{"formula": "hexagonal Au5Cu", "sg": "#189", "case": "O_i⁰, 36-atom host supercell", "xc": "DFT (r2SCAN)", "displacement d_max of the most displaced host atom [angstrom]": 0.453}
{"formula": "monoclinic Pt6Ni5Al", "sg": "#12", "case": "(100) slab, film thickness 19.4 Å", "xc": "DFT (r2SCAN)", "remark": "doubtful", "work function φ [eV]": 5.0}
{"formula": "SrPd2InSn", "case": "(100) film, about 9 Å thick (on the ordered crystal's own axes), with Si for the outermost Sn", "xc": "DFT-PBEsol", "electronic density of states near the Fermi level (within about 0.2 eV) [states/eV per atom]": 0.584}
{"formula": "monoclinic Mg2HgZnSe2S2", "sg": "#5", "xc": "hybrid DFT (HSE06)", "CBM effective mass [m₀]": 0.18}
{"formula": "triclinic AlPS3Se", "sg": "#1", "case": "Cl_S (site 2 of 3), 1-in-18 replacement", "xc": "SevenNet-0 (machine-learned potential)", "substitution energy E_sub [eV]": -0.6}
{"formula": "monoclinic CrHfCN", "sg": "#8", "case": "Mn_Cr, 1-in-8 replacement", "xc": "DFT-PBEsol", "substitution energy E_sub [eV]": 0.5}
{"formula": "tetragonal HgCd2", "sg": "#139", "case": "(001) slab, film thickness 17.3 Å", "xc": "DFT (LDA)", "remark": "doubtful: it includes the strain energy of another functional's geometry", "surface energy γ [J/m2]": 1.0}
{"formula": "trigonal BaBi2O6", "sg": "#162", "case": "S_O, 1-in-18 replacement", "xc": "DFT (LDA)", "remark": "doubtful: it includes the strain energy of another functional's geometry", "substitution energy E_sub [eV]": 1.8}
{"formula": "wolframite-type MgMoO4", "sg": "#13", "case": "Ag_Mg, 1-in-4 replacement", "xc": "DD-r2SCANH", "remark": "doubtful", "calculated largest energy gap near the Fermi level [eV]": 1.637, "calculated HOMO-LUMO energy gap ΔEHL [eV]": 1.637, "observed": "MgMoO4 (C2/m): optical gap = 4.97 eV (the energy at which the edge's Urbach tails converge, from 100 to 500 K, by optical absorption, on a single crystal)"}
{"formula": "monoclinic CaO2", "sg": "#15", "case": "(010) slab, film thickness 5.3 Å", "xc": "hybrid DFT (HSE06)", "mean NN distance [angstrom]": 1.734, "separation of the film's two opposite outermost atomic planes [angstrom]": 4.047, "smallest interatomic separation [angstrom]": 1.450}
{"formula": "orthorhombic Rb2P3", "sg": "#69", "case": "Va_P⁰ (site 2 of 2), 30-atom host supercell", "xc": "DFT (LDA)", "total spin moment per cell [μB]": 1, "maximum local spin moment [μB]": 0.338}
{"formula": "TiNbMnRu", "sg": "F-43m", "case": "(110) surface, 4.3 Å film", "xc": "DFT-PBEsol", "magnetization M [μ_B/atom]": 0.2}
{"formula": "trigonal HgSnSe", "sg": "#156", "case": "(11-20) slab, film thickness 10.3 Å", "xc": "DFT (r2SCAN)", "EA [eV]": 3.7}
{"formula": "tetragonal Zr3GeO8", "sg": "#121", "case": "Na_Zr (8-fold site), 1-in-6 replacement", "xc": "DFT (r2SCAN)", "total spin moment per cell [μB]": 3, "maximum local spin moment [μB]": 0.596}
{"formula": "tetragonal AgCu2Al2", "sg": "#127", "case": "(100) slab, film thickness 10.7 Å", "xc": "OFR2", "remark": "doubtful: it includes the strain energy of another functional's geometry", "surface energy γ [J/m2]": 1.2}
{"formula": "orthorhombic MgCu2SiS4", "sg": "#31", "case": "Ga_Cu, Ga doping level: 12.5%", "xc": "hybrid DFT (HSE06)", "lattice parameter a [angstrom]": 7.502, "b [angstrom]": 6.651, "length of lattice vector c [angstrom]": 6.245, "⟨dNN⟩ (dopant site, 4-fold coordination) [angstrom]": 2.720, "per-atom volume change ΔV/V0 [%]": 2.578}
{"formula": "tetragonal HfTiIr4Zn2", "sg": "#123", "case": "Va_Hf⁰, 32-atom host supercell, chemical potentials taken from the elemental phases", "xc": "DFT (r2SCAN)", "E_form [eV]": 5.3}
{"formula": "cubic K2NaCrH6", "sg": "#225", "xc": "DFT-PBEsol", "lowest Γ-point phonon frequency excluding acoustic modes (imaginary reported as negative) [cm⁻¹]": 130.8}
{"formula": "tetragonal CrRh2Co", "sg": "#139", "case": "(100) slab, film thickness 7.4 Å", "xc": "HSE12s", "calculated band gap [eV]": 0.0}
{"formula": "hcp Ru", "sg": "P63/mmc", "case": "neutral Ru interstitial, 36-atom cell, from the pure elements", "xc": "DFT-PBEsol", "E_form [eV]": 10.5}
{"formula": "triclinic La4InGa3O12", "sg": "#2", "xc": "DFT (r2SCAN)", "remark": "doubtful", "directional harmonic mean hole mass ⟨1/mh*⟩⁻¹ [m₀]": 2.384}
{"formula": "orthorhombic Ti3PdAl2", "sg": "#65", "case": "(100) slab, film thickness 5.7 Å", "xc": "HLE17", "electronic density of states near the Fermi level (within about 0.2 eV) [states/eV per atom]": 1.358}
{"formula": "monoclinic Mg3Pb5S7Se", "sg": "#8", "case": "Cl_S (site 7 of 7), 1-in-21 replacement", "xc": "PBEsol+D3", "remark": "doubtful", "total spin moment per cell [μB]": 0.069, "maximum local spin moment [μB]": 0.005}
{"formula": "monoclinic Sr6LiMgIn4", "sg": "#12", "xc": "hybrid DFT (HSE06)", "electronic density of states near the Fermi level (within about 0.4 eV) [states/eV per atom]": 0.603, "E_mix (ref. Sr3MgIn2 and Sr3LiIn2, both Cmmm) [meV atom⁻¹]": -0.753}
{"formula": "cubic YRhZn4", "sg": "#216", "xc": "revTPSS", "calculated largest energy gap near the Fermi level [eV]": 0.341, "calculated HOMO-LUMO energy gap ΔEHL [eV]": 0.341}
{"formula": "KSmS2", "sg": "R-3m", "case": "(11-20) surface, 6.2 Å film", "xc": "DFT-PBEsol", "magnetization M [μ_B/atom]": 1.2}
{"formula": "tetragonal SrMg2Y", "sg": "#123", "case": "(110) slab, film thickness 13.9 Å", "xc": "DFT-PBEsol", "surface energy γ [J/m2]": 0.8}
{"formula": "RbLiZnTe2", "sg": "I-4m2", "xc": "optB86b-vdW", "calculated band gap [eV]": 1.5}
{"formula": "trigonal MoVSe2Te2", "sg": "#156", "case": "Sb_Mo, 1-in-4 replacement", "xc": "hybrid DFT (HSE06)", "electronic density of states near the Fermi level (within about 0.4 eV) [states/eV per atom]": 0.244, "spin polarization near EF [%]": -15.88, "total spin moment per cell [μB]": 7.014, "maximum local spin moment [μB]": 1.631}
{"formula": "α-WP2", "case": "Va_P⁰ (6-fold site), supercell size: 36 atoms, chemical potential limit: W-rich", "xc": "DFT-PBEsol", "E_form [eV]": 1.8}
{"formula": "low-pressure Mg3BN3", "xc": "mBJ", "calculated largest energy gap near the Fermi level [eV]": 2.453, "calculated HOMO-LUMO energy gap ΔEHL [eV]": 2.453}
{"formula": "cubic Cs2InCrI6", "sg": "#225", "case": "(110) slab, film thickness 16.6 Å", "xc": "hybrid DFT (HSE06)", "remark": "not the ground state", "IP [eV]": 6.0}